Calculated properties

With LDA, we obtain for MoCu (space group Pmma) (on the lattice of MoIr) a near-Fermi-level density of states (DOS, window half-width ≈ 0.2 eV) of 0.750 states/eV per atom and a mean Fermi speed of 3.884 10⁵ m/s.

Calculations on Co2PtPd (space group Pmmm) with r2SCAN yield a near-Fermi-level density of states (DOS, window half-width ≈ 0.2 eV) of 0.780 states/eV per atom, a mean Fermi speed of 3.908 10⁵ m/s, a spin polarization ratio near the Fermi energy of -59.60 %, a largest single-site spin moment (m_max) of 2.157 μB and an orbital magnetic moment μ_L of the most magnetic species of 0.089 μB.

As measured, BaAg5 (P6/mmm) has a volume of 21.94 Å³/atom (diffraction). With r2SCAN, we obtain for BaAg5 (space group P6/mmm) a volume of 22.7 A^3/atom.

Experiment gives unstrained MgTe (P63mc) a volume of 33.00 Å³/atom (diffraction). With r2SCAN, we obtain for MgTe (magnesium telluride) (space group P4_2/mnm) (uniaxially strained by +0.5% along [100]) a volume of 35.1 A^3/atom.